## Nb₆VPd (100) surface [I4/mmm], 6.9 Å film
DFT-r2SCAN results
density of states within about 0.2 eV of the Fermi level: 1.169 states/eV per atom

## CdZnS2, (110) film, about 10 Å thick ({21-30} on the underlying hexagonal axes), with Te for the outermost S
DFT-HSE06 results
calculated band gap: 2.26 eV

## MnNiAl₂ [P4/mmm]
DFT-PBEsol results
net moment: 0.52 μB/atom
lab value: Ni0.5Mn0.5Al (alloy, Pm-3m): saturation moment per atom = 0.385 μB (4 K, vibrating sample magnetometry)

## Fr₂Se (110) surface [Fm-3m], 14.9 Å film
DFT-PBEsol results
surface energy: 0.19 J/m2

## Ca₆O₅F (010) surface [C2/m], 10.1 Å film
HISS results
work function: 3.08 eV

## CaAuAl (100) surface [P4/nmm], 10.7 Å film
DFT-r2SCAN results
surface energy: 1.00 J/m2

## MgB7 [Imma], Ge substituting for B (site 5 of 5), 1 in 56
SevenNet-0+D3(BJ) (machine-learned potential) results
substitution energy: 2.00 eV

## SrRuPb2O6 [P21/c], (001) surface, 8.3 Å film
vdW-DF-cx results
remark: doubtful: it includes the strain energy of another functional's geometry
surface energy: 0.91 J/m2

## AgInSeO₅ [C2/c]
B1WC results
calculated widest gap near the Fermi level: 1.958 eV
calculated gap between filled and empty levels: 1.958 eV

## Li2RuSnO6 [Pnn2], (100) surface, 4.9 Å film
DFT-PBEsol results
largest spin moment on one atom: 0.000 μB

## MgHfN₂ (10-10) surface [R-3m], 4.6 Å film
DFT-PBEsol results
work function: 3.56 eV

## Mg3ZnHf4N8 [C2]
SevenNet-0+D3(BJ) (machine-learned potential) results
volume: 13.9 Å³/atom

## lanthanum polonide (LaPo) [Fm-3m]
PET-MAD-S 1.6 (machine-learned potential) results
volume: 35.8 Å³/atom

## lithium peroxide (LiO) [C2/m]
r2SCAN+rVV10 results
calculated widest gap near the Fermi level: 3.269 eV
calculated gap between filled and empty levels: 3.269 eV
lab value: LiO (P63/mmc): optical gap = 3.0 eV (powder, 295 K, UV/Vis diffuse reflectance)

## V2MoFe [P4/mmm], Co substituting for Fe, 1 in 8
DFT-r2SCAN results
remark: doubtful: the cells may be in different spin or electronic states, so their differences needn't come from the stated change
substitution energy: -2.11 eV

## MgPb3Sn2Te6 [P-1], neutral Te vacancy (next to 3 Pb and 3 Sn), 36-atom cell, from the pure elements
r2SCAN+rVV10 results
remark: doubtful: it includes the strain energy of another functional's geometry
defect formation energy: 2.39 eV

## VW (001) surface [Imma], 4.3 Å film
DFT-r2SCAN results
work function: 4.77 eV

## SrCoRuGe₂ (100) surface [I-4m2], 6.2 Å film
DFT-HSE06 results
density of states within about 0.2 eV of the Fermi level: 0.257 states/eV per atom

## TiCo₂Al₃ [P4/mmm]
PBEsol+DMFT results
calculated band gap: 0.00 eV

## HfTiSn [P-62m]
DFT-r2SCAN results
energy of formation: -0.40 eV/atom

## Hf₄Ta₄GaSi₃ [P2]
DFT-r2SCAN results
volume: 17.3 Å³/atom

## A15 Mo₃Ge, substitutional Nb on the Mo site (NbMo), 1 in 24
DFT-HSE06 results
density of states within about 0.4 eV of the Fermi level: 0.397 states/eV per atom

## Al4P2AsSb [P3m1]
DFT-PBEsol results
volume: 23.0 Å³/atom

## In₆SSe₈ [Cm]
r2SCAN+D3(BJ) results
lattice constant a: 6.949 Å
lattice constant b: 3.916 Å
lattice constant c: 28.58 Å

## MgSc₃In₂ [P4/mmm]
SCAN+rVV10 results
remark: doubtful: it includes the strain energy of another functional's geometry
energy of formation: -0.47 eV/atom

## C54 titanium disilicide, substitutional Sn on the Ti site (SnTi), 1 in 12
DFT-PBEsol results
substitution energy: 4.71 eV

## AgCuHgSiS4 [I-4], Se substituting for S, 1 in 16
DFT-HSE06 results
remark: doubtful: it includes the strain energy of another functional's geometry
substitution energy: 0.22 eV

## Ta₃WS₇Se [Cm], substitutional Br on the S site (BrS) (site 2 of 7), 1 in 21
r2SCAN+D3(BJ) results
density of states within about 0.4 eV of the Fermi level: 0.467 states/eV per atom

## TiMo₃S₅Se₃ [Cm], substitutional Sb on the Mo site (SbMo) (site 3 of 3), 1 in 6
r2SCAN+rVV10 results
density of states within about 0.4 eV of the Fermi level: 0.281 states/eV per atom

## CdN₆ [C2]
DFT-r2SCAN results
volume: 14.1 Å³/atom

## LaInAl [Pnma], substitutional Tl on the In site (TlIn), 25% Tl
DFT-HSE06 results
density of states within about 0.4 eV of the Fermi level: 0.548 states/eV per atom

## BaMg₂PNO₈ [P3]
DFT-r2SCAN results
remark: doubtful: the cell and its end members may not have kept one structure
energy of mixing from BaMg2P2O8 and BaMg2N2O8 in the P-3 structure: 16.92 meV/atom